Simulation summary

formula	symmetry	theory	remark	result	observed
Pt₂TaScCa	I4̄m2	DFT-r2SCAN	-	density ρ 10.11 g cm⁻³; average nearest-neighbour interatomic distance 2.788 angstrom; unit-cell parameter a 4.520 angstrom; lattice parameter c 10.55 angstrom; Pt-site bond length averaged over the 5 nearest neighbours 2.621 angstrom	-
Pd6CuNiZn4	I4/mmm	DFT-r2SCAN	-	density ρ 10.42 g cm⁻³; average nearest-neighbour interatomic distance 2.591 angstrom; unit-cell parameter a 4.285 angstrom; lattice parameter c 17.74 angstrom; mean bond length at the Cu site for 14-fold coordination 2.758 angstrom; mean bond length at the Ni site for 14-fold coordination 2.758 angstrom	-
MgHf2Ir	Fm-3m	DFT-r2SCAN	-	density ρ 12.85 g cm⁻³; average nearest-neighbour interatomic distance 2.887 angstrom; unit-cell parameter a 6.668 angstrom; Hf-site bond length averaged over the 8 nearest neighbours 2.887 angstrom	-
RbGaBr3	C2/m	DFT-r2SCAN	-	density ρ 3.537 g cm⁻³; average nearest-neighbour interatomic distance 2.626 angstrom; unit-cell parameter a 12.84 angstrom; b 7.519 angstrom; lattice parameter c 8.461 angstrom; conventional unit-cell parameter β 114.8 degrees	-
Pt₂Hf₂Sr	I4/mmm	DFT-r2SCAN	-	density ρ 11.86 g cm⁻³; average nearest-neighbour interatomic distance 2.859 angstrom; unit-cell parameter a 4.627 angstrom; lattice parameter c 10.92 angstrom; Hf-site bond length averaged over the 4 nearest neighbours 2.687 angstrom	-
ordered InSe₀.₅S₀.₅	P2/m	r2SCAN+D3(BJ)	-	density ρ 5.023 g cm⁻³; average nearest-neighbour interatomic distance 2.555 angstrom; unit-cell parameter a 6.837 angstrom; b 3.955 angstrom; lattice parameter c 8.614 angstrom; conventional unit-cell parameter β 104.8 degrees	-
Ti₆BAs₂	P6̄2m	DFT-r2SCAN	-	density ρ 5.591 g cm⁻³; average nearest-neighbour interatomic distance 2.502 angstrom; unit-cell parameter a 6.691 angstrom; lattice parameter c 3.430 angstrom; As-site bond length averaged over the 9 nearest neighbours 2.657 angstrom	-
Zn₇CaS₅Se₃	P3m1	DFT-r2SCAN	-	density ρ 4.247 g cm⁻³; average nearest-neighbour interatomic distance 2.384 angstrom; unit-cell parameter a 3.921 angstrom; lattice parameter c 26.28 angstrom; Ca-site bond length averaged over the 4 nearest neighbours 2.706 angstrom	-
Si5Ge3	P1	DFT-r2SCAN	-	density ρ 3.861 g cm⁻³; average nearest-neighbour interatomic distance 2.356 angstrom; unit-cell parameter a 5.848 angstrom; b 5.848 angstrom; lattice parameter c 5.848 angstrom; mean bond length at the Si site for 4-fold coordination 2.402 angstrom	-
CuTi₂C	P6₃/mmc	DFT-r2SCAN	-	density ρ 5.514 g cm⁻³; average nearest-neighbour interatomic distance 2.261 angstrom; unit-cell parameter a 3.014 angstrom; lattice parameter c 13.12 angstrom; Ti-site bond length averaged over the 3 nearest neighbours 2.108 angstrom	-
GaVO₄ (gallium orthovanadate)	I4₁/a	DFT-r2SCAN	doubtful: two programs disagree under PBEsol	density ρ 4.235 g cm⁻³; lattice parameter c 15.08 angstrom	-
Be₂CaP₂	P3̄m1	DFT-r2SCAN	-	density ρ 2.482 g cm⁻³; average nearest-neighbour interatomic distance 2.360 angstrom; unit-cell parameter a 3.745 angstrom; lattice parameter c 6.613 angstrom; Be-site bond length averaged over the 4 nearest neighbours 2.245 angstrom	a = 3.76, c = 6.641 Å (Guinier X-ray powder diffraction)
rutile niobium(IV) oxide	-	DFT-r2SCAN	-	density ρ 5.873 g cm⁻³; unit-cell parameter a 4.943 angstrom; lattice parameter c 2.891 angstrom; Nb-site bond length averaged over the 6 nearest neighbours 2.052 angstrom	density 5.9 g/cm³ (rutile type), a = 4.84, c = 2.99 Å (rutile type, powder)
In₂CoAgAu₂	C2	DFT-PBEsol	not the ground state	density ρ 12.31 g cm⁻³; average nearest-neighbour interatomic distance 2.656 angstrom; b 5.245 angstrom; lattice parameter c 5.436 angstrom; conventional unit-cell parameter β 124.6 degrees; Co-site bond length averaged over the 12 nearest neighbours 2.915 angstrom	-
AlAuRh₂	P4/mmm	DFT-r2SCAN	-	density ρ 12.22 g cm⁻³; average nearest-neighbour interatomic distance 2.667 angstrom; unit-cell parameter a 4.306 angstrom; lattice parameter c 3.148 angstrom; Au-site bond length averaged over the 8 nearest neighbours 2.667 angstrom	-
Hf₂SiGeO₈	I4̄m2	DFT-r2SCAN	-	density ρ 7.295 g cm⁻³; average nearest-neighbour interatomic distance 1.754 angstrom; unit-cell parameter a 6.607 angstrom; lattice parameter c 6.108 angstrom; mean bond length at the Si site for 4-fold coordination 1.632 angstrom; mean bond length at the Ge site for 4-fold coordination 1.735 angstrom	-
rhombohedral scandium(III) fluoride	R3̄c	DFT-PBEsol	-	density ρ 2.605 g cm⁻³; average nearest-neighbour interatomic distance 2.013 angstrom; unit-cell parameter a 5.681 angstrom; lattice parameter c 13.95 angstrom; mean bond length at the Sc site for 6-fold coordination 2.013 angstrom	density 2.62 g/cm³
CdSrSi	P6₃/mmc	DFT-r2SCAN	-	density ρ 4.758 g cm⁻³; average nearest-neighbour interatomic distance 2.898 angstrom; unit-cell parameter a 4.551 angstrom; lattice parameter c 8.879 angstrom; Cd-site bond length averaged over the 3 nearest neighbours 2.627 angstrom	-
ZrV2C	P63/mmc	DFT-r2SCAN	-	density ρ 6.187 g cm⁻³; average nearest-neighbour interatomic distance 2.259 angstrom; unit-cell parameter a 2.949 angstrom; lattice parameter c 14.62 angstrom; V-site bond length averaged over the 3 nearest neighbours 2.029 angstrom	-
La₂Sc	C2/c	DFT-PBEsol	-	density ρ 5.802 g cm⁻³; average nearest-neighbour interatomic distance 3.446 angstrom; unit-cell parameter a 10.68 angstrom; b 6.164 angstrom; lattice parameter c 6.694 angstrom; conventional unit-cell parameter β 123.0 degrees	-
BeCaSbH	P3m1	DFT-r2SCAN	-	density ρ 4.121 g cm⁻³; average nearest-neighbour interatomic distance 1.944 angstrom; unit-cell parameter a 4.118 angstrom; lattice parameter c 4.717 angstrom; Ca-site bond length averaged over the 3 nearest neighbours 2.403 angstrom	-
Ga₂ZnTa	P4/mmm	DFT-r2SCAN	-	density ρ 10.48 g cm⁻³; average nearest-neighbour interatomic distance 2.771 angstrom; unit-cell parameter a 3.980 angstrom; lattice parameter c 3.857 angstrom; Ga-site bond length averaged over the 12 nearest neighbours 2.786 angstrom	-
hexagonal lithium zinc antimonide	P6₃mc	DFT-r2SCAN	-	density ρ 5.320 g cm⁻³; average nearest-neighbour interatomic distance 2.730 angstrom; unit-cell parameter a 4.418 angstrom; lattice parameter c 7.167 angstrom; Zn-site bond length averaged over the 7 nearest neighbours 2.751 angstrom	density 5.222 g/cm³ (GaGeLi type), a = 4.431, c = 7.157 Å (GaGeLi type, diffractometer)
Ti2SeS	Imma	DFT-PBEsol	-	density ρ 5.162 g cm⁻³; average nearest-neighbour interatomic distance 2.479 angstrom; unit-cell parameter a 4.670 angstrom; b 4.685 angstrom; lattice parameter c 12.16 angstrom; Ti-site bond length averaged over the 10 nearest neighbours 2.751 angstrom	-
CuPt₂Pd	P4/mmm	DFT-r2SCAN	-	density ρ 16.25 g cm⁻³; average nearest-neighbour interatomic distance 2.725 angstrom; mean bond length at the Pd site for 12-fold coordination 2.725 angstrom; mean bond length at the Pt site for 12-fold coordination 2.725 angstrom	-
ZrLa₂MgO₆	R3̄	DFT-HSE06	-	density ρ 6.195 g cm⁻³; average nearest-neighbour interatomic distance 2.134 angstrom; unit-cell parameter a 5.741 angstrom; lattice parameter c 13.79 angstrom; Zr-site bond length averaged over the 6 nearest neighbours 2.078 angstrom	-
Ga₂O (digallium monoxide)	P6₃mc	DFT-r2SCAN	-	density ρ 5.218 g cm⁻³; average nearest-neighbour interatomic distance 2.248 angstrom; unit-cell parameter a 2.973 angstrom; lattice parameter c 12.92 angstrom; Ga-site bond length averaged over the 3 nearest neighbours 2.423 angstrom	Ga2O (phase not stated): density 4.8 g/cm³
Al₅PAs₂Sb₂	Imm2	DFT-r2SCAN	-	density ρ 3.745 g cm⁻³; average nearest-neighbour interatomic distance 2.471 angstrom; unit-cell parameter a 4.123 angstrom; b 20.60 angstrom; lattice parameter c 5.840 angstrom; Al-site bond length averaged over the 4 nearest neighbours 2.529 angstrom	-
NbRuIrMo	Pmmm	DFT-r2SCAN	-	density ρ 13.13 g cm⁻³; average nearest-neighbour interatomic distance 2.761 angstrom; unit-cell parameter a 3.833 angstrom; b 3.975 angstrom; lattice parameter c 4.002 angstrom; Mo-site bond length averaged over the 12 nearest neighbours 2.784 angstrom	-
SnCoNa₂I₆	R3	DFT-PBEsol	-	density ρ 4.808 g cm⁻³; average nearest-neighbour interatomic distance 2.847 angstrom; unit-cell parameter a 7.658 angstrom; lattice parameter c 20.10 angstrom; Co-site bond length averaged over the 6 nearest neighbours 2.732 angstrom	-
W₂Nb₂VTaC₆	Amm2	DFT-r2SCAN	-	density ρ 11.20 g cm⁻³; average nearest-neighbour interatomic distance 2.164 angstrom; unit-cell parameter a 4.393 angstrom; b 4.394 angstrom; lattice parameter c 13.17 angstrom; mean bond length at the Ta site for 6-fold coordination 2.197 angstrom	-
InPdZr	Cmcm	DFT-r2SCAN	-	density ρ 8.926 g cm⁻³; average nearest-neighbour interatomic distance 2.800 angstrom; unit-cell parameter a 4.466 angstrom; b 11.48 angstrom; lattice parameter c 4.537 angstrom; Zr-site bond length averaged over the 13 nearest neighbours 3.106 angstrom	-